DFT results

ordered AlTe0.5Se0.5, nanosheet
functional: PBE
remark: doubtful
ionization potential: 5.31 eV

Na3SbSeS3 [#160], -2.25% biaxial strain in the (0001) plane, other dimensions held
functional: PBE
mean electron mass: 0.79 electron masses

w-BN [P63mc]
functional: r2SCAN
hole mass (harmonic mean over directions): 0.663 m_e

PbHg4S5 [#44], -2% biaxial strain in the (100) plane
functional: LDA
mean electron mass: 0.36 electron masses

Ir6Pt [R-3m], -0.5% uniaxial strain along [0001]
functional: PBE
density of states within about 0.2 eV of the Fermi level: 1.085 states/eV per atom
energy relative to the unstrained cell: 0.601 meV/atom
uniaxial stress, positive in tension: -2.650 GPa

HfPtS2Se2 [C2/m]
functional: vdW-DF-C09
computed band gap: 0.00 eV

BAlP2 [#115]
functional: PET-OMat-S (machine-learned potential)
volume: 16.0 Å³ per atom

LaFeS3 [#221]
functional: r2SCAN
net moment: 0.65 μB per atom

TaSiC2 [#115]
functional: optB88-vdW
volume: 12.5 Å³ per atom

TaNbCN [#174]
functional: PET-OMat-S (machine-learned potential)
volume: 12.0 Å³ per atom

hexagonal-diamond Ge [P63/mmc], started as lonsdaleite
functional: Tersoff (force field)
elastic constant C44: 53.63 GPa
energy relative to the P63/mmc structure: 0.00 meV/atom
Poisson's ratio (Hill average): 0.195
Vickers hardness (empirical estimate): 8.770 GPa
longitudinal speed of sound in a polycrystal: 5.362 km/s
transverse speed of sound in a polycrystal: 3.301 km/s
observed: Ge (Fd-3m): Knoop hardness = 7.65 GPa, longitudinal speed of sound = 5.18 km/s (293 K); Ge (cubic, Fd-3m): transverse speed of sound = 3.2 km/s; Ge (diamond cubic, Fd-3m): Poisson's ratio = 0.278 (125 to 375 K)

Te2Ta2O9 [#43]
functional: PBEsol
remark: doubtful
hole mass (harmonic mean over directions): 1.418 m_e

ordered Mg0.5Hg0.5S [#160]
functional: PBE
lowest optical phonon at the zone centre (negative if imaginary): 47.32 cm⁻¹

cubic barium zirconate, -2.25% biaxial strain in the (001) plane, other dimensions held
functional: rigid-ion Morse (force field)
energy relative to the unstrained cell: 23.55 meV/atom
mean in-plane stress, positive in tension: -12.18 GPa

TaVS5 [#6]
functional: PBEsol
volume: 20.0 Å³ per atom

W4S3Se2Te3 [Pm], -1.5% biaxial strain in the (001) plane
functional: rev-vdW-DF2
volume: 22.5 Å³ per atom

NbTa3 [Cmmm]
functional: WC
volume: 17.7 Å³ per atom

MnP-type palladium monosilicide [#62]
functional: LDA
density of states within about 0.4 eV of the Fermi level: 0.259 states/eV per atom

SnGePb3 [Cm]
functional: MACE-MPA-0 (machine-learned potential)
energy of formation: 0.25 eV per atom

NbTa2Si6 [C222]
functional: PBE
volume: 14.7 Å³ per atom

ordered Mg0.5Zn0.5O [#123]
functional: PBEsol
volume: 10.7 Å³ per atom

In4CN3 [#221]
functional: TPSS
density of states within about 0.2 eV of the Fermi level: 0.345 states/eV per atom

Ta3VSe8 [#156]
functional: HSE06
computed band gap: 0.00 eV

Li4MoFe3P4 [#38]
functional: PBE
volume: 14.1 Å³ per atom